Computed values

| Crystal | Symmetry | Case | Theory | Result | expt. |
|---|---|---|---|---|---|
| (10-10)-oriented wurtzite GaP surface | - | film thickness 10.0 Å | PBE0@PBE | conduction band minimum below the vacuum level 3.19 eV | GaP (cubic, F-43m): electron affinity = 4 eV |
| (001)-oriented RuCoAl surface | Cmcm | film thickness 6.4 Å | GGA-PBEsol | specific surface energy 2.08 J/m² | - |
| (11-20)-oriented TiP surface | P6_3/mmc | film thickness 6.9 Å | PET-MAD-S 1.6 (machine-learned potential) | specific surface energy 1.73 J/m² | - |
| D023 ZrAl3 | I4/mmm | - | GGA-PBEsol | formation enthalpy -0.51 eV atom⁻¹ | formation enthalpy = -0.5348 eV/atom (D023 tetragonal (tI16), 298 K, solution calorimetry in liquid Al) |
| NaSn3 | Pm-3m | - | revTPSS | calculated energy gap 0.00 eV | - |
| MgLuIn3Ga3 | P-4m2 | Va_Mg× center, 32 atoms/cell | PBE+D4 | electronic density of states near the Fermi level (within about 0.4 eV) 0.450 states/eV per atom | - |
| ordered Sn0.875Ge0.125 | P-43m | P_Ge center, site fraction 1/4 | r²SCAN | energy of substitution 0.48 eV | - |
| antiperovskite Co3InN | - | - | SevenNet-l3i5 (machine-learned potential) | ω_max(Γ) of the simulation cell 512.7 cm⁻¹ | - |